First-principles data

When BVC2 (R3m, no. 160) is calculated with PBE, the lattice constant a is 2.927 Å, the lattice constant c is 14.53 Å, the density is 3.962 g/cm³ and the mean distance to the nearest neighbour is 1.740 Å.

When hexagonal La2O2S (P-3m1, no. 164) is calculated with optB88-vdW, the volume is 20 Å³ per atom. When it is measured, the volume is 19.70 Å³/atom (diffraction).

When Ca2NBr (R-3m, no. 166) (under biaxial strain of +2.25% in the (0001) plane) is calculated with LDA, the volume is 20 Å³ per atom.

We ran PBEsol on GaBiO3 (C2/m, no. 12) and found that its formation energy is -1.5 eV per atom.

We ran PBE on NbZrF6 (Fm-3m, no. 225) (under biaxial strain of -3% in the (001) plane) and found that its density of states within about 0.2 eV of the Fermi level is 0.952 states/eV per atom, its energy relative to the unstrained cell is 30.22 meV/atom and its mean in-plane stress, positive in tension is -9.776 GPa.

When a sheet of Bi2Te2Se is calculated with revPBE, the electron affinity is 4.0 eV.

We ran PBEsol on SnHfO4 (P2_1/m, no. 11) (at the lattice parameters of HfTiO4) and found that its calculated smallest direct gap is 3.127 eV.

We ran r2SCAN on Al2GaInS5O (P1, no. 1) (under biaxial strain of +1.5% in the (001) plane) (remark: doubtful) and found that its hole mass (harmonic mean over directions) is 1.038 m_e.

We ran PBE on AlScO3 (R3c, no. 161) and found that its hole mass (harmonic mean over directions) is 1.095 m_e, its shear modulus (Hill average) is 98.36 GPa, its Young's modulus (Hill average) is 249.2 GPa, its elastic constant C11 is 363.3 GPa and its elastic constant C12 is 163.9 GPa. Measurements on AlScO3 (perovskite, Pnma) find a shear modulus of 140 GPa (isotropic aggregate).

When fcc Ir (Fm-3m) is calculated with GFN1-xTB (tight binding), the bulk modulus is 213 GPa. As measured, Ir (Fm-3m) has a bulk modulus of 339 GPa (fcc, high-pressure powder XRD).

When Co3Fe5 (Cmmm, no. 65) (under biaxial strain of -1.5% in the (001) plane) is calculated with PBE, the longest distance from Fe to its first shell of neighbours is 2.477 Å and the strain normal to the (001) plane is 1.040 %.

When Sn3Si4Ge7 (Cm, no. 8) is calculated with LDA (remark: doubtful: it includes the strain energy of another functional's geometry), the formation energy is 0.1 eV per atom.

We ran GFN1-xTB (tight binding) on W2SSe3 (P3m1) and found that its energy relative to the Pmn21 order is 7.825 meV/atom.

We ran PBE0 on ordered GaSb0.25As0.75 (P-43m, no. 215) and found that its calculated band gap is 1.3 eV. In experiments on GaSb0.25As0.75 (alloy, F-43m), the band gap is 1.08 eV (film, 300 K, photoemission).

When ReY3B7 (Cmcm, no. 63) (under biaxial strain of -2.4% in the (001) plane, other dimensions fixed) is calculated with PBEsol, the energy relative to the unstrained cell is 19.61 meV/atom and the mean in-plane stress, positive in tension is -11.64 GPa.

We ran r2SCAN on pyrite-type PdSe2 (under biaxial strain of +3% in the (010) plane) and found that its calculated band gap is 0.0 eV. As measured, unstrained PdSe2 (layered pentagonal, Pbca) has a band gap of 0.49 eV (300 K, photoconductor spectral response).